Calculated properties

DFT-LDA predicts that NbSi (Cmmm) has a minimum optical phonon frequency ω_min at the Γ point (imaginary modes negative) of -79.90 cm⁻¹. DFT (PBEsol) gives a freestanding sheet of BiSbS₃ an E_vac − E_VBM of 5.83 eV. DFT (PBEsol) gives SnSi4C5 (I-4m2) (at 5 GPa) a unit cell dimension a of 3.144 Å, a c lattice constant of 22.36 Å, a crystal density of 4.372 g/cm3, a mean distance to the closest neighbouring atom of 1.907 Å, a minimum distance from Si to its nearest neighbors of 1.874 Å and a longest center-to-vertex distance in the Si coordination polyhedron of 1.896 Å. DFT (PBEsol) gives rock-salt ZrN (Fm-3m) (+2.4% biaxial strain in the (001) plane, other dimensions held) a mean distance to the closest neighbouring atom of 2.276 Å, a minimum distance from Zr to its nearest neighbors of 2.276 Å and a longest center-to-vertex distance in the Zr coordination polyhedron of 2.331 Å. HSE06 hybrid DFT predicts that GeHf5N8 (I-4) has a theoretical energy gap of 2.86 eV. r2SCAN meta-GGA gives a freestanding sheet of PbSe a minimum optical phonon frequency ω_min at the Γ point (imaginary modes negative) of 23.20 cm⁻¹. DFT (PBEsol) predicts that B₈N₇P (Pm) (+1.6% uniaxial strain along [010]) has a strain energy per atom of 3.567 meV/atom and a uniaxial normal stress (compression negative) of 11.14 GPa. PET-OMat-S (machine-learned potential) gives NiPtCo₂Ge₈ (C2/m) (-0.8% biaxial strain in the (001) plane) a mean atomic volume of 16.0 Å³ per atom. r2SCAN+rVV10 gives Hg₃Sb₂ (Pn-3m) a theoretical energy gap of 0.00 eV. DFT (PBE) predicts that Nb₂CN (P4/nmm) (+3% uniaxial strain along [001]) has a mean strain normal to the load axis of -0.407 %. MACE-MPA-0 (machine-learned potential) gives Ta3Re7 (P3m1) a mean atomic volume of 16.1 Å³ per atom. In experiments on ZnSiP2 (I-42d), the formation enthalpy is -123.9 kJ/mol. DFT (PBEsol) predicts that ZnSiP₂ (R3m) has an E_form of -0.19 eV/atom. RPBE predicts that Mg₃F₂Br₄ (I4/mmm) (+1.2% biaxial strain in the (001) plane) has a mh* (harmonic average over directions) of 1.616 m_0, a strain energy per atom of 0.982 meV/atom and an average in-plane stress (σxx + σyy)/2 (tensile > 0) of 0.538 GPa. r2SCAN+rVV10 predicts that GaBNP (P3m1) (at 6 GPa) has a mean atomic volume of 12.0 Å³ per atom. When unstrained SiO2 (P3121) is measured, the volume is 12.62 Å³/atom (diffraction). r2SCAN meta-GGA gives SiO₂ (Ima2) (+2.25% biaxial strain in the (100) plane) a mean atomic volume of 18.3 Å³ per atom. DFT (PBE) predicts that a freestanding sheet of NbSSe has a DOS within ~0.2 eV of EF of 0.931 states/eV per atom and a mean 2D Young's modulus of 83.01 N/m. DFT (PBEsol) gives VTaP₂ (Pmm2) (remark: doubtful) a mean Fermi velocity ⟨vF⟩ of 2.809 10⁵ m/s. MACE-MPA-0 (machine-learned potential) predicts that ordered InP₀.₂₅Sb₀.₇₅ (Pmm2) (+3.6% uniaxial strain along [001], other dimensions held) has a strain energy per atom of 7.542 meV/atom and a uniaxial normal stress (compression negative) of 1.983 GPa. DFT (PBE) gives SbNb₂VO₁₀ (Pm) a CBM effective mass of 2.30 m_0. SevenNet-l3i5 (machine-learned potential) gives GaLiCs₂Cl₆ (P4/mmm) an E_form of -1.60 eV/atom. HSE06@PBE gives a sheet of As2Se3 (-0.8% uniaxial strain along a shortest lattice vector) an E_vac − E_VBM of 5.58 eV. HSE06@PBE gives a freestanding sheet of GeBi₂Te₄ (+1.6% uniaxial strain in its plane, at right angles to a shortest lattice vector) a theoretical minimum vertical band gap of 1.452 eV. HSE06 hybrid DFT predicts that a freestanding sheet of PtZrSe₄ has a theoretical minimum vertical band gap of 1.115 eV. DFT (PBEsol) gives Ca2HfZrO6 (P4/mmm) an E_form of -3.29 eV/atom.